Q: What does Boltzmann equation in r2SCAN give for Be6SiO8 (space group Pmn21) (temperature: 300)?
A: The mean lattice thermal conductivity at 300 K by the Boltzmann equation in r2SCAN is 88.54 W/(m K), the lattice thermal conductivity in r2SCAN at 300 K in the worst direction is 66.1 W/(m K), the ratio of the best direction's lattice thermal conductivity to the worst's at 300 K by the Boltzmann equation in r2SCAN is 1.82, the mean width of the phonons, as a share of their frequency, at 300 K by the Boltzmann equation in r2SCAN is 0.25 % and the share of the lattice thermal conductivity that is tunnelling between modes at 300 K by the Boltzmann equation in r2SCAN is 0.66 %.

Q: What does Meep, on r2SCAN with the gap of HSE06 give for Gd2ZnAs2O (space group #166) (gap: HSE06, wavelength: 248, period: 100, width: 30, height: 150)?
A: The wire-grid extinction ratio at 248 nm is 34.0 dB and the wire-grid transmittance at 248 nm is 44 %.

Q: What does GGA-PBEsol give for the (102) surface of HoScZn (space group Pnma)?
A: The surface energy is 1.38 J/m2.

Q: What does r2SCAN+U give for orthorhombic CuTa2O6 (temperature: 300)?
A: The share of the heat-carrying phonons' scattering that is by four-phonon collisions at 300 K by the Boltzmann equation in r2SCAN+U is 8.4 % and the free path beyond which half of the heat is carried at 300 K by the Boltzmann equation in r2SCAN+U is 26.7 nm.

Task: estimate the r²SCAN result for CaWON2 (space group #4).
Answer: formation energy -1.58 eV/atom

Task: estimate the Boltzmann equation in PET-OMat, on a structure that the potential relaxed and DFT didn't, with Mg's mass set to 50.9 result for MgVF4 (space group #62) (temperature: 300, mass of: Mg, mass: 50.9).
Answer: mean lattice thermal conductivity at 300 K by the Boltzmann equation in a learned potential, with one element's mass changed 7.76 W/(m K), lattice thermal conductivity in its best direction at 300 K by the Boltzmann equation in a learned potential, with one element's mass changed 13.56 W/(m K), lattice thermal conductivity in its worst direction at 300 K by the Boltzmann equation in a learned potential, with one element's mass changed 4.53 W/(m K), ratio of the best direction's lattice thermal conductivity to the worst's at 300 K by the Boltzmann equation in a learned potential, with one element's mass changed 2.99, mean lattice thermal conductivity with one isotope of each element at 300 K by the Boltzmann equation in a learned potential, with one element's mass changed 7.82 W/(m K) and mean width of the phonons, as a share of their frequency, at 300 K by the Boltzmann equation in a learned potential, with one element's mass changed 1.70 %

Q: What does HSE give for GeSe2 (space group #137)?
A: The computed least direct gap is 1.20 eV and the computed band gap with spin-orbit coupling is 1.07 eV.
As measured, GeSe2 (P21/c) has a band gap of 2.74 eV (at an unstated temperature). As measured, GeSe2 (amorphous) has an optical gap of 2.24 eV (298 K, approximate).

Task: estimate the r2SCAN+rVV10 result for AgAlS2 (space group #156).
Answer: volume 18.1 Å³/atom
In the lab, AgAlS2 (P3m1) shows a volume of 18.14 Å³/atom (diffraction).